At the PBEsol level, Rb(H2SeO3)(HSeO3) (P212121) shows a computed direct band gap of 4.26 eV. Experimentally, Rb(H2SeO3)(HSeO3) (P212121) has an optical gap of 4.84 eV (single crystal, 293 K, optical absorption edge).
According to r²SCAN0, antifluorite Rb2O (Fm-3m) has a computed direct band gap of 4.37 eV.
According to HSE06, orthorhombic PbCl2 has a computed direct band gap of 4.96 eV. Measurements on it find a band gap of 4.86 eV (probably a direct gap, at an unstated temperature, from optical spectra, on microcrystals embedded in NaCl).
At the G0W0 from r²SCAN level, alpha-SnSe (Pnma) (on the r2SCAN+rVV10 structure) shows a computed direct band gap of 1.52 eV. Experimentally, it has a smallest direct gap of 1.05 eV (orthorhombic layered Pmcn, 300 K, polarised white-light reflection/transmission).
According to rVV10, Cu3Ba2NaS5 (C2/m) has a computed direct band gap of 0.65 eV.
According to r2SCAN, In2HgS4 thiospinel has a computed direct band gap of 1.20 eV. In the lab, it shows a smallest direct gap of 1.75 eV (optical reflection).
According to an optimally tuned hybrid with spin-orbit coupling, paraelectric SbSI (lattice parameters and atomic positions from r2SCAN+rVV10) has a computed direct band gap of 2.44 eV. When SbSI (Pnma) is measured, the smallest direct gap is 1.88 eV (paraelectric, along c, 298 K, E parallel to c, absorption edge).
At the G0W0 from HSE06 level, K2AgIn3Se6 (C2/c) (on the r2SCAN+rVV10 structure) shows a computed direct band gap of 2.74 eV.
According to HSE06 with spin-orbit coupling, AuCdCsS2 (Cmme) (lattice parameters and atomic positions from r2SCAN+rVV10) has a computed direct band gap of 3.10 eV.
At the HSEsol level, monoclinic HfO2 shows a computed direct band gap of 5.72 eV. When it is measured, the smallest direct gap is 5.61 eV (monoclinic, powder, 300 K, diffuse reflectance).
At the optB86b-vdW level, BiAgP2S6 (P-1) shows a computed direct band gap of 1.28 eV. When it is measured, the band gap is 1.7 eV (powder, 295 K, diffuse reflectance).
At the r²SCAN+D3 level, alpha-Mg2SiO4 shows a computed direct band gap of 5.75 eV. When Mg2SiO4 (Pnma) is measured, the band gap is 8.7 eV (forsterite, 300 K, normal-incidence specular reflectance).